According to GGA-PBEsol, zinc titanium nitride in No. 122 (remark: doubtful: two programs disagree under PBEsol; without LO-TO splitting) has an ω_max(Γ) of 758 cm⁻¹.

At the PET-MAD-S 1.6 (machine-learned potential) level, CsScCdF6 in P312 (remark: without LO-TO splitting) shows an ω_max(Γ) of 482 cm⁻¹.

At the PET-OMat-S (machine-learned potential) level, YNa₂SbTe₄ in No. 10 (remark: without LO-TO splitting) shows an ω_max(Γ) of 174 cm⁻¹.

At the GGA-PBEsol level, SnRbH in No. 11 (remark: without LO-TO splitting) shows an ω_max(Γ) of 1489 cm⁻¹.

According to DFT-LDA, CuLi₄NF₂ in No. 71 (remark: without LO-TO splitting) has an ω_max(Γ) of 1006 cm⁻¹.

At the GGA-PBEsol level, AlFeMn₂ in No. 123 (same cell size and shape as Mn₂FeGa) (remark: without LO-TO splitting) shows an ω_max(Γ) of 402 cm⁻¹.

When unstrained Ge3N4 (Fd-3m) is measured, the highest zone-centre phonon is 854 cm⁻¹ (polycrystal, Raman). According to GGA-PBEsol, beta-Ge3N4 in P63/m (-3% biaxial strain in the (10-10) plane) (remark: without LO-TO splitting) has an ω_max(Γ) of 935 cm⁻¹.

According to r²SCAN, BiNa₂KBr₆ in No. 146 (under biaxial strain of +1.6% in the (0001) plane) (remark: without LO-TO splitting) has an ω_max(Γ) of 161 cm⁻¹.

According to HSE, cobalt monoboride in No. 62 (under biaxial strain of -1.6% in the (001) plane) (remark: without LO-TO splitting) has an ω_max(Γ) of 768 cm⁻¹.

At the r²SCAN level, InScS₂ in No. 194 (-4.5% equibiaxial strain in (0001), other strain components zero) (remark: without LO-TO splitting) shows an ω_max(Γ) of 403 cm⁻¹.

According to GGA-PBEsol, BaMg2Ag2 in I4/mmm (remark: without LO-TO splitting) has an ω_max(Γ) of 233 cm⁻¹.

At the r²SCAN level, Hf2O in P-3m1 (remark: without LO-TO splitting) shows an ω_max(Γ) of 420 cm⁻¹.

At the DFT-LDA level, SnTe₃ in No. 123 (remark: without LO-TO splitting) shows an ω_max(Γ) of 151 cm⁻¹.

At the GGA-PBEsol level, PtSn3S8 in R-3m (remark: without LO-TO splitting) shows an ω_max(Γ) of 337 cm⁻¹.

According to GGA-PBEsol, SnHgCs₂S₄ in No. 5 (remark: without LO-TO splitting) has an ω_max(Γ) of 348 cm⁻¹.

At the PET-MAD-S 1.6 (machine-learned potential) level, BiHgBaNa in No. 216 (remark: without LO-TO splitting) shows an ω_max(Γ) of 114 cm⁻¹.

According to PET-OMat-S (machine-learned potential), SrCoF6 in R-3m (+2.25% uniaxial strain along [1-100], other dimensions held) (remark: without LO-TO splitting) has an ω_max(Γ) of 575 cm⁻¹.

In the lab, unstrained Cu2O (cuprite, Pn-3m) shows a highest zone-centre phonon of 605 cm⁻¹ (single crystal, infrared reflectance with Kramers-Kronig transformation). According to r²SCAN, cuprous oxide in No. 224 (uniaxial strain ε = +0.75% along [111]) (remark: without LO-TO splitting) has an ω_max(Γ) of 648 cm⁻¹.

According to PBEsol+U+D4, BaCaOS in P63mc (remark: without LO-TO splitting) has an ω_max(Γ) of 547 cm⁻¹.

At the r²SCAN level, Ga4BAs5 in R3m (+1% uniaxial strain along [11-20]) (remark: without LO-TO splitting) shows an ω_max(Γ) of 635 cm⁻¹.

According to GGA-PBEsol, LiVF6 in C2/m (+2.4% uniaxial strain along [001], other dimensions held) (remark: without LO-TO splitting) has an ω_max(Γ) of 672 cm⁻¹.

According to r²SCAN, InPSSe₃ in No. 1 (remark: without LO-TO splitting) has an ω_max(Γ) of 517 cm⁻¹.

At the GGA-PBEsol level, W₅Ti₃ in No. 229 (remark: without LO-TO splitting) shows an ω_max(Γ) of 288 cm⁻¹.

At the vdW-DF2 level, LiSeAsS in No. 6 (remark: without LO-TO splitting) shows an ω_max(Γ) of 368 cm⁻¹.